First-principles data

Crystal	Symmetry	Case	Method	Remark	Result	expt.
Sc2Si4O11	No. 2	+1.6% uniaxial strain along [100]	GW (G₀W₀@HSE06)	-	calculated E_gap 7.72 eV	-
YAgTe2	No. 164	-	LDA	-	calculated lowest direct band-gap energy E_dir 1.059 eV	-
Mo2NbSnS8	Amm2	-2.4% uniaxial strain along [001]	r2SCAN+D3(BJ)	-	lattice parameter along the a axis 12.18 Å; lattice parameter b 6.853 Å; lattice constant c 11.20 Å; density ρ 4.691 g/cm^3; ⟨d_NN⟩ 2.431 Å; shortest Sn nearest-neighbour distance 2.529 Å	-
ordered Hf0.5Zr0.5Mo2O8	No. 12	+2% uniaxial strain along [100]	PBEsol	-	longest Zr–neighbour distance in the first coordination sphere 2.087 Å	-
monoclinic Pt3Si	-	+1.5% biaxial strain in the (001) plane	PBEsol	-	average DOS within approximately ±0.2 eV of the Fermi level 0.226 states/eV per atom; elastic strain energy 5.485 meV per atom; mean biaxial stress (tension positive) 3.948 GPa	-
Fe5PtPdNi	No. 38	-	EAM (force field)	without LO-TO splitting	top zone-centre optical mode 264 cm⁻¹	-
ordered Mg0.2Cd0.8S0.8Te0.2	No. 160	-1.2% uniaxial strain along [0001]	HSE06	-	calculated lowest direct band-gap energy E_dir 0.906 eV; elastic strain energy 0.781 meV per atom; axial stress under uniaxial loading (tensile positive) -0.778 GPa	-
Ba2AgSbO6	I4/m	+2.4% uniaxial strain along [001]	r2SCAN	-	average volume per atom 14.8 A^3/atom	-
ordered Hf0.25Zr0.75Sb0.5P0.5	No. 156	-	vdW-DF	doubtful: it includes the strain energy of another functional's geometry	E_f -1.04 eV/atom	-
RhCu2Al4	No. 65	-	LAK	-	average DOS within approximately ±0.2 eV of the Fermi level 0.228 states/eV per atom	-
AlB2-type molybdenum diboride	-	-	MS2	-	average volume per atom 8.7 A^3/atom	volume 8.27 Å³/atom (diffraction)
FeMoO4Cl	P4/nmm	-	HSE06	-	calculated lowest direct band-gap energy E_dir 3.516 eV; maximum spin magnetic moment on a single atom 4.109 Bohr magnetons	-
SnMoS2Se2	No. 6	at 8 GPa	r2SCAN+rVV10	-	average volume per atom 19.5 A^3/atom	-
ordered Sc4.5Al1.5N	No. 164	+3% biaxial strain in the (0001) plane	SCAN	-	average DOS within approximately ±0.4 eV of the Fermi level 0.801 states/eV per atom	-
ordered MoCoSi0.25Ge0.75	No. 215	-	PBEsol	-	E_f -0.13 eV/atom	-
Fe2Co5Ni2Si	No. 123	-	LDA	-	average volume per atom 9.8 A^3/atom	-
carbonyl sulfide	No. 160	at 4.5 GPa	rev-vdW-DF2	-	lowest optical phonon frequency at Γ (imaginary shown as negative) 172.0 cm⁻¹	-
Hf8NiPd	P4/mmm	-1% uniaxial strain along [110]	MACE-MPA-0 (machine-learned potential)	-	elastic strain energy 0.493 meV per atom; axial stress under uniaxial loading (tensile positive) -0.772 GPa	-
ZrTiAs2Se2	C2/c	-	MS-B86bl	-	average DOS within approximately ±0.4 eV of the Fermi level 0.221 states/eV per atom	-
CuFeCl3Br	No. 1	-	r2SCAN	-	total magnetic moment per atom 0.00 Bohr magnetons per atom	-
K2MgCoH6	No. 164	at 2.5 GPa	r2SCAN+rVV10	-	average DOS within approximately ±0.2 eV of the Fermi level 0.288 states/eV per atom	-
ordered Ge0.75Si0.25C	No. 187	+2% uniaxial strain along [11-20], other dimensions held	GFN1-xTB (tight binding)	doubtful: it relaxed to a cell whose proportions differ from the given one's by over 8%	directionally averaged hole effective mass (harmonic mean) 2.596 mₑ; elastic strain energy 8.280 meV per atom; axial stress under uniaxial loading (tensile positive) 7.058 GPa	-
Cd2Al2Te4Se	P-3m1	-	vdW-DF-cx	doubtful: the gap is so narrow that the bands may be inverted	directionally averaged hole effective mass (harmonic mean) 0.448 mₑ	-
UGa	Cmmm	started as Cmmm	HSE06	doubtful	E_f -0.14 eV/atom	-